{"compound": "Cr1 Fe1 V1", "space_group": "P4/nmm", "method": "DFT-r2SCAN", "average volume per atom [A^3/atom]": 12.6}
{"compound": "β-Na₂PO₃F", "method": "DFT-r2SCAN", "average volume per atom [A^3/atom]": 12.5}
{"compound": "Be1 Cs2 Hf1 S4", "space_group": "Fddd", "method": "r2SCAN+rVV10", "average volume per atom [A^3/atom]": 30.6}
{"compound": "Br6 Cs1 Hg1 Tl1", "space_group": "P312", "method": "r2SCAN+rVV10", "average volume per atom [A^3/atom]": 39.5}
{"compound": "Cl5 Fr2 O1 Ta1", "space_group": "I4mm", "method": "r2SCAN+rVV10", "average volume per atom [A^3/atom]": 30.1}
{"compound": "Ba2 Pd1 Pt1", "space_group": "P2₁/m", "method": "DFT-r2SCAN", "average volume per atom [A^3/atom]": 30.1}
{"compound": "BaSi2-type SrGe₂", "observed": "SrGe2 (P-3m1): volume = 25.11 Å³/atom (diffraction)", "method": "DFT-r2SCAN", "average volume per atom [A^3/atom]": 27.1}
{"compound": "Ag3 Mg1 Pd4", "space_group": "I4/mmm", "method": "DFT-r2SCAN", "average volume per atom [A^3/atom]": 15.9}
{"compound": "In3 Mg4 Rh1", "space_group": "P4/mmm", "method": "DFT-r2SCAN", "average volume per atom [A^3/atom]": 20.5}
{"compound": "Fe1 Ga4 Rh1 Y2", "space_group": "Amm2", "method": "DFT-r2SCAN", "average volume per atom [A^3/atom]": 17.9}
{"compound": "MoCrB", "space_group": "Pnma", "method": "DFT-r2SCAN", "average volume per atom [A^3/atom]": 10.7}
{"compound": "Ca1 In9 Mg3", "space_group": "C2/m", "method": "DFT-r2SCAN", "average volume per atom [A^3/atom]": 25.4}